Calculated properties

NaPtGaO4 (space group Imma)
functional: Boltzmann equation in the hybrid HSE06
off-diagonal fraction κ_OD/κ_L at room temperature from phonon Boltzmann transport at the HSE06 level: 1.41 %
max-to-min anisotropy ratio of the phonon thermal conductivity at room temperature from HSE06 BTE calculations: 1.61
lowest principal lattice thermal conductivity (LTC) at room temperature from an HSE06 phonon BTE calculation: 17.26 W/m-K
mean relative phonon linewidth at room temperature (BTE, HSE06): 1.19 %
directionally averaged HSE06 κ_L at room temperature: 21.4 W/m-K

CuCo4InS8 (space group F-43m)
functional: Boltzmann equation in the hybrid HSE06
off-diagonal fraction κ_OD/κ_L at room temperature from phonon Boltzmann transport at the HSE06 level: 1.59 %
max-to-min anisotropy ratio of the phonon thermal conductivity at room temperature from HSE06 BTE calculations: 1.00
lowest principal lattice thermal conductivity (LTC) at room temperature from an HSE06 phonon BTE calculation: 14.27 W/m-K
mean relative phonon linewidth at room temperature (HSE06): 0.7 %
directionally averaged HSE06 κ_L at room temperature: 14.27 W/m-K

Y2O2(O2) (space group C2/m)
functional: Boltzmann equation in the hybrid HSE06
off-diagonal fraction κ_OD/κ_L at room temperature from phonon Boltzmann transport at the HSE06 level: 1.16 %
max-to-min anisotropy ratio of the phonon thermal conductivity at room temperature from HSE06 BTE calculations: 1.18
lowest principal lattice thermal conductivity (LTC) at room temperature from an HSE06 phonon BTE calculation: 15.13 W/m-K
mean relative phonon linewidth at room temperature (BTE, HSE06): 1.24 %
directionally averaged HSE06 κ_L at room temperature: 16.9 W/m-K

columbite CaNb2O6
functional: Boltzmann equation in the hybrid HSE06
off-diagonal fraction κ_OD/κ_L at room temperature from phonon Boltzmann transport at the HSE06 level: 15.31 %
max-to-min anisotropy ratio of the phonon thermal conductivity at room temperature from HSE06 BTE calculations: 1.95
smallest principal value of the lattice thermal conductivity tensor at room temperature (HSE06): 2.86 W/m-K
mean relative phonon linewidth at room temperature (BTE, HSE06): 2.13 %
average κ_L at room temperature (HSE06, BTE): 3.79 W/m-K

Y2HfO5 (space group Cmcm)
functional: Boltzmann equation in the hybrid HSE06
off-diagonal fraction κ_OD/κ_L at room temperature from phonon Boltzmann transport at the HSE06 level: 3.00 %
max-to-min anisotropy ratio of the phonon thermal conductivity at room temperature from HSE06 BTE calculations: 1.58
smallest principal value of the lattice thermal conductivity tensor at room temperature (HSE06): 8.10 W/m-K
mean relative phonon linewidth at room temperature (BTE, HSE06): 1.60 %
average κ_L at room temperature (HSE06, BTE): 10.96 W/m-K

ZnTiN2 (space group Pna21)
functional: Boltzmann equation in the hybrid HSE06
off-diagonal fraction κ_OD/κ_L at room temperature from phonon Boltzmann transport at the HSE06 level: 0.92 %
max-to-min anisotropy ratio of the phonon thermal conductivity at room temperature from HSE06 BTE calculations: 1.03
lowest principal lattice thermal conductivity (LTC) at room temperature from an HSE06 phonon BTE calculation: 24.63 W/m-K
mean relative phonon linewidth at room temperature (HSE06): 1.2 %
average κ_L at room temperature (HSE06, BTE): 24.95 W/m-K

Zn2AlO2N (space group Cmc21)
functional: Boltzmann equation in the hybrid HSE06
off-diagonal fraction κ_OD/κ_L at room temperature from phonon Boltzmann transport at the HSE06 level: 0.74 %
max-to-min anisotropy ratio of the phonon thermal conductivity at room temperature from HSE06 BTE calculations: 1.12
lowest principal lattice thermal conductivity (LTC) at room temperature from an HSE06 phonon BTE calculation: 24.05 W/m-K
mean relative phonon linewidth at room temperature (BTE, HSE06): 1.03 %
directionally averaged HSE06 κ_L at room temperature: 25.84 W/m-K

Th2S3-type Ti2O3 (space group Pnma)
functional: Boltzmann equation in the hybrid HSE06
off-diagonal fraction κ_OD/κ_L at room temperature from phonon Boltzmann transport at the HSE06 level: 2.02 %
max-to-min anisotropy ratio of the phonon thermal conductivity at room temperature from HSE06 BTE calculations: 2.04
smallest principal value of the lattice thermal conductivity tensor at room temperature (HSE06): 13.74 W/m-K
mean relative phonon linewidth at room temperature (BTE, HSE06): 0.63 %
average κ_L at room temperature (HSE06, BTE): 19.13 W/m-K
experiment: Ti2O3 (corundum type, R-3c): thermal conductivity 4.4 W/(m K) (298 K, lattice part)

Ge2Se3 (space group R-3m)
functional: Boltzmann equation in the hybrid HSE06+D3
remark: relaxed again to a c axis 8% shorter than its try's
off-diagonal fraction κ_OD/κ_L at room temperature from phonon Boltzmann transport at the HSE06 level: 4.45 %
mean relative phonon linewidth at room temperature (BTE, HSE06): 2.02 %

Cu2MgSiSe2S2 (space group C2)
functional: Boltzmann equation in the hybrid HSE06
off-diagonal fraction κ_OD/κ_L at room temperature from phonon Boltzmann transport at the HSE06 level: 2.69 %
max-to-min anisotropy ratio of the phonon thermal conductivity at room temperature from HSE06 BTE calculations: 1.14
smallest principal value of the lattice thermal conductivity tensor at room temperature (HSE06): 3.92 W/m-K
mean relative phonon linewidth at room temperature (BTE, HSE06): 3.00 %
average κ_L at room temperature (HSE06, BTE): 4.18 W/m-K

Y2SiTe (space group R-3m)
functional: Boltzmann equation in the hybrid HSE06
off-diagonal fraction κ_OD/κ_L at room temperature from phonon Boltzmann transport at the HSE06 level: 0.48 %
mean relative phonon linewidth at room temperature (HSE06): 0.5 %

GeO2 (space group I-42d)
functional: Boltzmann equation in the hybrid HSE06
off-diagonal fraction κ_OD/κ_L at room temperature from phonon Boltzmann transport at the HSE06 level: 2.01 %
max-to-min anisotropy ratio of the phonon thermal conductivity at room temperature from HSE06 BTE calculations: 1.39
lowest principal lattice thermal conductivity (LTC) at room temperature from an HSE06 phonon BTE calculation: 8.05 W/m-K
mean relative phonon linewidth at room temperature (BTE, HSE06): 1.82 %
directionally averaged HSE06 κ_L at room temperature: 10.1 W/m-K
experiment: GeO2 (P42/mnm): thermal conductivity 52.9 W/(m K) (film, 1100 nm, along c, 300 K, time-domain thermoreflectance)

LiBO2 (space group I-42d)
functional: Boltzmann equation in the hybrid HSE06
off-diagonal fraction κ_OD/κ_L at room temperature from phonon Boltzmann transport at the HSE06 level: 1.35 %
max-to-min anisotropy ratio of the phonon thermal conductivity at room temperature from HSE06 BTE calculations: 1.07
lowest principal lattice thermal conductivity (LTC) at room temperature from an HSE06 phonon BTE calculation: 35.86 W/m-K
mean relative phonon linewidth at room temperature (BTE, HSE06): 0.75 %
directionally averaged HSE06 κ_L at room temperature: 36.67 W/m-K

wolframite-type ScTaO4 (space group P2/c)
functional: Boltzmann equation in the hybrid HSE06
off-diagonal fraction κ_OD/κ_L at room temperature from phonon Boltzmann transport at the HSE06 level: 4.02 %
max-to-min anisotropy ratio of the phonon thermal conductivity at room temperature from HSE06 BTE calculations: 1.72
smallest principal value of the lattice thermal conductivity tensor at room temperature (HSE06): 7.02 W/m-K
mean relative phonon linewidth at room temperature (BTE, HSE06): 1.55 %
average κ_L at room temperature (HSE06, BTE): 9.67 W/m-K

Ga3AlP4 (space group I-42m)
functional: Boltzmann equation in the hybrid HSE06
off-diagonal fraction κ_OD/κ_L at room temperature from phonon Boltzmann transport at the HSE06 level: 0.19 %
max-to-min anisotropy ratio of the phonon thermal conductivity at room temperature from HSE06 BTE calculations: 1.01
smallest principal value of the lattice thermal conductivity tensor at room temperature (HSE06): 58.0 W/m-K
mean relative phonon linewidth at room temperature (BTE, HSE06): 0.58 %
average κ_L at room temperature (HSE06, BTE): 58.25 W/m-K

HgS (space group P63mc)
functional: Boltzmann equation in the hybrid HSE06
off-diagonal fraction κ_OD/κ_L at room temperature from phonon Boltzmann transport at the HSE06 level: 11.45 %
mean relative phonon linewidth at room temperature (BTE, HSE06): 6.70 %